Calculated properties

[r2SCAN meta-GGA] Ho2Pt [Pnma]: K0 = 78 GPa
[r²SCAN+rVV10] Sb₂AsTe [R-3m, #166]: K0 = 66 GPa
[r2SCAN meta-GGA] PdCu₃Al₄ [P4/mmm, #123]: K0 = 144 GPa
[r2SCAN meta-GGA] Pd2Pt5Zn [I4/mmm]: K0 = 231 GPa
[r2SCAN meta-GGA] ordered Hf₀.₅Zr₁.₅S₃ [C2/m, #12]: K0 = 86 GPa
[r²SCAN+U] Sr₇Mn₄O₁₂ [P2₁/c, #14]: K0 = 89 GPa
[r²SCAN+rVV10] BiTeI [P3m1]: K0 = 21 GPa; vs measured: bulk modulus 20.5 GPa (third-order Birch-Murnaghan fit)
[r2SCAN meta-GGA] Y₈Ge₃PS₄ [R-3m, #166]: K0 = 79 GPa
[r2SCAN meta-GGA] ordered Y₃Mg₀.₅Zn₀.₅ [I4/mmm, #139]: K0 = 44 GPa
[r2SCAN meta-GGA] V3Ru4Ge [R-3m]: K0 = 250 GPa
[r²SCAN+rVV10] Bi2Te2S [R3m]: K0 = 34 GPa
[r2SCAN meta-GGA] V₂MnB₂ [Immm, #71]: K0 = 218 GPa